We ran PET-MAD-S 1.6 (machine-learned potential) on GeSi in Cm, no. 8 (at 1 GPa) and found that its cell volume per atom is 22.0 Å³ per atom.

We ran r2SCAN+SOC on CGeLi4O6 in C2, no. 5 (at 16 GPa) and found that its cell volume per atom is 8.3 Å³ per atom.

When CdMgS4Zn2 in P3m1, no. 156 (P3m1 order with 30% unlike pairs) is calculated with PET-OMat-S (machine-learned potential), the cell volume per atom is 22.4 Å³ per atom.

When CuNi2Sn in Fm-3m, no. 225 is calculated with GGA-PBEsol, the cell volume per atom is 12.8 Å³ per atom. Experimentally, it has a volume of 13.05 Å³/atom (diffraction).

When CdMg2Se4Zn in P4/mmm, no. 123 (-1.5% biaxial strain in the (110) plane) is calculated with SevenNet-0 (machine-learned potential), the cell volume per atom is 21.1 Å³ per atom.

We ran GGA-PBE on AgAuBi2K4 in C2/m, no. 12 (-1% biaxial strain in the (100) plane) and found that its cell volume per atom is 36.2 Å³ per atom.

When beta-NaS in P6_3/mmc, no. 194 (-3% biaxial strain in the (11-20) plane) is calculated with PET-MAD-S 1.6 (machine-learned potential), the cell volume per atom is 21.0 Å³ per atom. Experiment gives unstrained NaS (R-3m) a volume of 26.23 Å³/atom (diffraction).

When Ba2O6SnZr in P4/mmm, no. 123 is calculated with SevenNet-0 (machine-learned potential), the cell volume per atom is 15.1 Å³ per atom.

We ran PBE+D3(BJ) on GaIn3Te4 in Cm, no. 8 and found that its cell volume per atom is 33.8 Å³ per atom.

We ran MACE-MPA-0 (machine-learned potential) on O4SiZr in P2_1/m, no. 11 and found that its cell volume per atom is 11.1 Å³ per atom. In experiments on O4SiZr (I41/amd), the volume is 10.90 Å³/atom (diffraction).

We ran GFN1-xTB (tight binding) on Ga2Al2SbPAs2 in Aem2 (-1.5% biaxial strain in the (010) plane) and found that its cell volume per atom is 23.1 Å³ per atom.

When FeNi in Cm, no. 8 (+2% biaxial strain in the (001) plane) is calculated with GGA-PBE, the cell volume per atom is 11.5 Å³ per atom. Measurements on unstrained FeNi (P4/mmm) find a volume of 11.49 Å³/atom (diffraction).

When monoclinic GaInO3 (-1.6% biaxial strain in the (001) plane) is calculated with GGA-PBEsol, the cell volume per atom is 12.1 Å³ per atom. In the lab, unstrained GaInO3 (P63/mmc) shows a volume of 11.42 Å³/atom (diffraction).

We ran GGA-PBE on TaNbSe8 in P422 and found that its cell volume per atom is 23.5 Å³ per atom.

We ran GGA-PBE on S4Se3TeZn8 in P3m1, no. 156 and found that its cell volume per atom is 22.5 Å³ per atom.

When LaTiNO2 in Pmma is calculated with GGA-PBEsol, the cell volume per atom is 12.1 Å³ per atom.